Simulation summary

Formula, Space group, Case, Method, Remark, Result, measured
wurtzite ZnTe, P63mc, -, GGA-PBE, -, calculated band gap 1.14 eV, "ZnTe (P63mc): band gap = 2.3 eV (nanostructure, micro-photoluminescence of single nanowires at room temperature)"
WMoAl10, "P312, No. 149", shear strain of +4.5% between the [11-20] and [1-100] directions, GGA-PBEsol, -, electronic DOS in a window of about ±0.4 eV centered on the Fermi energy 0.198 states/eV per atom; tangential stress 4.117 GPa, -
SrBiCuO3, "Cmcm, No. 63", -, SevenNet-l3i5 (machine-learned potential), without LO-TO splitting, highest phonon wavenumber at q = 0 (without LO–TO splitting) 425 1/cm, -
SbI3, -, "nanosheet, biaxial in-plane strain ε = -0.8%", r²SCAN, -, electron affinity χ 3.87 eV, -
SnSiO4, "C2, No. 5", uniaxially strained by +2% along [100], PET-OMat-S (machine-learned potential), -, cell volume per atom 19.1 A^3/atom, -
TaVN2, "Imm2, No. 44", uniaxially strained by -1.5% along [010], GGA-PBEsol, -, "E_strained − E_unstrained 5.812 meV atom⁻¹; σ (uniaxial, tension positive) -12.89 GPa", -
TaNbO5, "Pmm2, No. 25", -, GGA-PBE, -, longest O bond length in the first coordination shell 2.188 Å, -
BiCl3, C2/m, on the lattice of BiBr3, PBE+D3(BJ), -, static dielectric constant κ 11.3, -
MgCoMo2O8, "C2/m, No. 12", -, PBE+U, -, lattice constant a 10.35 Å; lattice parameter b 9.413 Å; length of lattice vector c 7.106 Å; conventional unit cell angle β 107.3 °, -
PtAgCuAl, "Pmmm, No. 47", uniaxially strained by -1% along [010], optB88-vdW, -, "electronic DOS in a window of about ±0.2 eV centered on the Fermi energy 0.375 states/eV per atom; mean Fermi speed 7.314 10⁵ m/s; E_strained − E_unstrained 0.251 meV atom⁻¹; σ (uniaxial, tension positive) -0.551 GPa", -
PtCo3CuAl3, "P4mm, No. 99", -, GGA-PBE, -, "crystal density 8.775 g/cm^3; avg. NN distance r_NN 2.479 Å; lattice constant a 2.892 Å; length of lattice vector c 11.69 Å; ⟨d_NN⟩ (Co site, 14-fold coordination) 2.654 Å", -
4H-SiC, P63mc, +1% biaxial strain in the (0001) plane, non-SCC DFTB (tight binding), without LO-TO splitting, highest phonon wavenumber at q = 0 (without LO–TO splitting) 783 1/cm, "unstrained SiC (3-layer polytype, F-43m): highest zone-centre phonon = 795 cm⁻¹ (Raman)"
CoTa2O6, "P4_2/mnm, No. 136", -, PBE+U, -, cell volume per atom 11.8 A^3/atom, volume = 11.43 Å³/atom (diffraction)
ScTiN2, P4/mmm, at 10 GPa, LDA, -, cell volume per atom 9.5 A^3/atom, -
Al2Cu, "P4/mmm, No. 123", -, GGA-PBEsol, -, electronic DOS in a window of about ±0.2 eV centered on the Fermi energy 0.288 states/eV per atom; mean Fermi speed 10.84 10⁵ m/s; ΔE relative to C2/m 40.05 meV atom⁻¹, -
BaCdAsF, "P4/nmm, No. 129", -, GGA-PBEsol, -, harmonic mean of the directional hole effective masses 0.350 m_e, -
Nb4AsP3, C2, -, GGA-PBEsol, -, minimum first-shell distance around As 2.560 Å; longest As bond length in the first coordination shell 2.571 Å, -
Na2SrSiS4, "P-42c, No. 112", -, PET-MAD-S 1.6 (machine-learned potential), -, largest normal-mode wavenumber at the simulation cell's Brillouin-zone center 525.1 1/cm; energy per atom referenced to the I-42m atomic arrangement 109.6 meV atom⁻¹, -
Si2CGe, R3m, -0.5% biaxial strain in the (0001) plane, GGA-PBE, -, lattice constant a 3.441 Å; length of lattice vector c 17.91 Å; crystal density 3.819 g/cm^3; avg. NN distance r_NN 2.043 Å; minimum first-shell distance around C 1.914 Å; longest C bond length in the first coordination shell 2.058 Å, -
GeSi5N8, Pm, "+2.4% biaxial strain in the (010) plane, other dimensions held", HSE06@PBE, -, calculated E_g (direct) 5.372 eV, -
TaCo, P-6m2, -, GGA-PBEsol, -, mean Fermi speed 2.781 10⁵ m/s; spin polarization around the Fermi energy -19.32 %; maximum site-projected spin moment 0.727 μ_B, -
TiO2, "P6_422, No. 181", -, GGA-PBEsol, -, conduction-band effective mass 1.16 m_e, "TiO2 (anatase, I41/amd): electron mass = 1 m_e (smallest effective mass, slightly oxygen-deficient)"
GaAlAs2, P3m1, -, PBE+D3(BJ), -, cell volume per atom 23.2 A^3/atom, -
TaCrAlC, P63mc, -, PET-OMat-S (machine-learned potential), -, softest optical mode frequency at q = 0 (negative if unstable) 67.12 1/cm, -
rock-salt AgCl, -, starting from the P21/m structure, WC, -, energy relative to the rock-salt phase 0.00 meV atom⁻¹, -
CaMnFeP2, "I-4m2, No. 119", +1% (001) biaxial strain, PET-OMat-S (machine-learned potential), -, cell volume per atom 14.9 A^3/atom, -
Sr3Hf2ZrO9, "P4/mmm, No. 123", "ε_biax = +3% in the (001) plane, all other strains zero", r²SCAN, doubtful, harmonic mean of the directional hole effective masses 1.335 m_e, -
SrAl2HfO6, "R32, No. 155", -, r²SCAN, -, formation energy per atom -3.34 eV atom⁻¹, -
Fe3InO6, "R3, No. 146", -, PET-OMat-S (machine-learned potential), -, polycrystalline shear modulus in the Voigt-Reuss-Hill approximation 69.10 GPa; Young's modulus (Voigt–Reuss–Hill average) 182.8 GPa; C11 293.7 GPa; C12 141.5 GPa; C13 118.6 GPa; C33 222.8 GPa, -
LiH, "Fm-3m, No. 225", -2% (111) biaxial strain, MACE-MPA-0+D3(BJ) (machine-learned potential), -, cell volume per atom 7.2 A^3/atom, unstrained LiH (Fm-3m): volume = 8.16 Å³/atom (diffraction)
PbHgSe2, P-6m2, -, PBE+D3(BJ), -, "crystal density 6.955 g/cm^3; avg. NN distance r_NN 2.723 Å; lattice constant a 4.332 Å; ⟨d_NN⟩ (Hg site, 3-fold coordination) 2.584 Å", -
Sr2TiNbO6, P4/mmm, +0.75% biaxial strain in the (001) plane, MACE-MPA-0 (machine-learned potential), -, cell volume per atom 13.1 A^3/atom, -